Computed values

Q: What does HSE12s+SOC give for a neutral missing Mo atom in Mo2Ta2C3 in P-1 (28-atom supercell)?
A: The DOS within ~0.4 eV of E_F is 0.318 states/eV per atom.

Task: estimate the DFT (PBEsol) result for the (001) surface of Hf2BN in Cmcm (9.5 Å film).
Answer: WF 3.6 eV

Task: estimate the HSE06 hybrid DFT result for a (110) slab of Zn4Ag3Pt (thickness ~8 Å, In replacing the outermost Ag atoms).
Answer: WF 4.3 eV

Task: estimate the PET-OMAD-S (machine-learned potential) result for the Cu4Pt5 (100) surface in I4/mmm (8.1 Å thick).
Answer: E_surf 1.9 J/m2

Task: estimate the DFT (PBEsol) result for CaB2C2 in I4/mcm.
Answer: calculated maximum bandgap in the neighbourhood of the Fermi energy 0.382 eV and calculated occupied-unoccupied gap 0.382 eV

Q: What does r2SCAN meta-GGA give for Cu3NiPt in C2?
A: The lattice parameter a is 4.413 angstrom, the lattice constant b is 12.95 angstrom and the c-axis length is 2.653 angstrom.

Task: estimate the SevenNet-l3i5 (machine-learned potential) result for Ru3Sc4Si in P4/mmm.
Answer: single-crystal elastic constant C44 29.85 GPa, ν_H 0.387, longitudinal sound velocity v_l (polycrystalline) 5.228 km s⁻¹, speed of sound (shear waves, polycrystal) 2.245 km s⁻¹ and θ_D^el 295.0 K

Q: What does GW (G₀W₀@r2SCAN) give for CdSrBaAs2 in Cmc21?
A: The calculated minimum direct energy gap is 1.242 eV.

Task: estimate the RS-DDH result for Si substituting for Mg in MgO2 in Pa-3 (1 in 8).
Answer: calculated maximum bandgap in the neighbourhood of the Fermi energy 5.543 eV and calculated occupied-unoccupied gap 5.543 eV
In the lab, MgO2 (Pa-3) shows an optical gap of 4.41 eV (nanostructure, UV-Vis absorption).

Q: What does PET-OMAD-S+D3(BJ) (machine-learned potential) give for Mg at the In position in InSiTe3 in P-31m (site fraction 1/6)?
A: The energy of substitution is -0.9 eV.

Q: What does HISS give for the NiFe5Hf6 (001) surface in Immm (19.8 Å thick)?
A: The DOS within ~0.2 eV of E_F is 0.439 states/eV per atom.

Task: estimate the OFR2 result for CrW in Imma.
Answer: DOS within ~0.2 eV of E_F 0.585 states/eV per atom and ⟨v_F⟩ 5.341 10⁵ m/s

Task: estimate the optB88-vdW result for Si at the Pt position in B20 AlPt in P213 (3.12% Si doping).
Answer: DOS within ~0.4 eV of E_F 0.162 states/eV per atom

Task: estimate the MS-PBEl result for Tl at the In position (4-fold site) in brownmillerite barium indate (site fraction 1/8) (remark: doubtful: it includes the strain energy of another functional's geometry).
Answer: energy of substitution 2.0 eV

Q: What does HSE06 hybrid DFT give for Zn substituting for Ga (4-fold site) in Y2Ir4NiGa3 in C222 (1 in 9) (remark: doubtful: it includes the strain energy of another functional's geometry)?
A: The energy of substitution is 0.9 eV.

Task: estimate the r2SCAN meta-GGA result for Co at the Pd position in L12 Cu3Pd (site fraction 1/8).
Answer: energy of substitution 0.9 eV